crystal	symmetry	case	theory	calculated E<sub>g</sub> [eV]	expt.
WMoS<sub>2</sub>Se<sub>2</sub>	P-6m2, hexagonal	-	LDA (VWN)	0.76	WMoS2Se2 (alloy, P63/mmc): optical gap = 1.74 eV (nanostructure, UV-Vis absorbance)
CoZnSiO4	Imma	+2% biaxial strain in the (100) plane, other dimensions held	GGA-PBEsol	0.55	-
ScInAlN<sub>3</sub>	Cm, monoclinic	Cm ordered phase, 57% dissimilar pairs	HSEsol	2.86	-
TaSbCl	P3m1	at 2 GPa	vdW-DF-cx	0.00	-
Sn<sub>2</sub>S<sub>3</sub>Se	P3m1, trigonal	-	r²SCAN+D3(BJ)	0.91	-
Mg<sub>4</sub>CBr<sub>4</sub>	I4/mmm, tetragonal	P = 3 GPa	GGA-PBEsol	1.06	-
α-CsCl	-	-0.75% biaxial strain parallel to (001)	GW (G0W0@LDA)	7.86	unstrained CsCl (Pm-3m): band gap = 8.3 eV
Mg<sub>2</sub>Sb<sub>2</sub>O<sub>7</sub>	C2/m, monoclinic	-	r²SCAN	2.91	-
Cd4S2SeTe	P4mm	-	HSE	0.00	-
In<sub>2</sub>AlAsSb<sub>2</sub>	Imm2, orthorhombic	+1.2% biaxial strain parallel to (100)	r²SCAN	0.22	-
Ba2LaNbO6	C2/m	+2% biaxial strain in the (001) plane	GGA-PBEsol	3.10	-
Ga<sub>3</sub>AlO<sub>6</sub>	Cm, monoclinic	+1% biaxial strain parallel to (100), zero out-of-plane strain	PBE0@PBE	4.72	Al0.5Ga1.5O3 (alloy, monoclinic beta, C2/m): band gap = 5.15 eV (film, XPS energy loss onset)
TlAl2	P-3m1	-	DFT-LDA	0.00	-
α-NiS	-	-1.2% biaxial strain parallel to (0001)	DFT-LDA	0.00	unstrained NiS (hexagonal NiAs-type, low-temperature phase, P63/mmc): band gap = 0.15 eV (single crystal, optical reflectivity)
Rb<sub>2</sub>PdTe<sub>2</sub>	Immm, orthorhombic	+3% biaxial strain parallel to (001), zero out-of-plane strain	GGA-PBE	0.51	-
Co<sub>2</sub>PdPtCu<sub>4</sub>	P4mm, tetragonal	P = 10 GPa	WC	0.00	-
Ga<sub>4</sub>Se<sub>3</sub>S	P3m1, trigonal	-	HSE06@PBE	1.73	-
Sn<sub>7</sub>Si<sub>5</sub>	P3m1, trigonal	P = 1 GPa	PBE+D2	0.00	-
SrAl<sub>2</sub>TiO<sub>6</sub>	Imm2, orthorhombic	-3% biaxial strain parallel to (010)	HSE	3.80	-
Zr<sub>2</sub>MoRu<sub>3</sub>Si<sub>3</sub>	Amm2, orthorhombic	+2% [100] uniaxial strain, lateral dimensions fixed	r²SCAN	0.00	-
Zr<sub>3</sub>N<sub>4</sub>	I-43d, cubic	-	HSE06@PBE	2.73	Zr3N4 (cubic Th3P4 type, I-43d): band gap = 1.6 eV (direct; spectroscopy combined with theory, soft X-ray spectroscopy)
Sc<sub>4</sub>Al<sub>3</sub>N<sub>7</sub>	R-3m, rhombohedral	-	GGA-PBEsol	0.41	-
Be2PI	P3m1	-	DFT-LDA	1.36	-
LiAlW<sub>2</sub>O<sub>8</sub>	P2, monoclinic	-0.75% biaxial strain parallel to (100)	HSE06@PBE	4.87	-